Calculated properties

Within PBEsol+D3(BJ), ordered AlP<sub>0.5</sub>As<sub>0.5</sub> in Pmn2<sub>1</sub> is found to have a theoretical energy gap of 1.53 eV.

SrRh2SiGe in Fmm2 (I4mm order) was studied in r²SCAN, where its lattice parameter a equals 5.869 Å, its lattice parameter b equals 5.871 Å, its cell parameter along the c axis equals 10.74 Å, its D<sub>calc</sub> equals 7.073 g/cm³ and its mean nearest-neighbor separation equals 2.563 Å.

Sr<sub>4</sub>Sn<sub>3</sub>O<sub>10</sub> in I4/mmm (+0.8% biaxial strain in the (100) plane) was studied in rigid-ion Morse (force field), where its strain energy equals 1.523 meV per atom and its average in-plane stress (tensile positive) equals 2.122 GPa.

L10 FeNi was studied in EAM (force field), where its cell volume per atom equals 10.3 Å³ per atom. Measurements on it find a volume of 11.49 Å³/atom (diffraction).

Within PET-OMat-S (machine-learned potential), PbGe<sub>11</sub>Si<sub>2</sub> in R3m is found to have an incompressibility of 54 GPa.

Within GGA-PBEsol, Al<sub>2</sub>Fe<sub>3</sub>Ge in R-3m (remark: not the ground state) is found to have a cell volume per atom of 12.6 Å³ per atom.

Within PET-OMAD-S (machine-learned potential), Sr<sub>3</sub>PtAl<sub>2</sub>InPb<sub>2</sub> in Amm2 is found to have a cell volume per atom of 26.0 Å³ per atom.

Within GGA-PBEsol, NbSe in P63/mmc is found to have an incompressibility of 166 GPa.

Within MACE-MPA-0 (machine-learned potential), Sr<sub>2</sub>ScIn<sub>3</sub>O<sub>8</sub> in R-3m is found to have an incompressibility of 116 GPa.

InBN<sub>2</sub> in P3m1 was studied in DD-PBE0, where its theoretical minimum direct energy gap equals 1.660 eV.

Y5Sn3N8 in R-3m was studied in HSE, where its cell volume per atom equals 14.4 Å³ per atom.

Within GGA-PBEsol, GeSi<sub>13</sub> in Cm (at 1 GPa) is found to have a cell volume per atom of 20.0 Å³ per atom.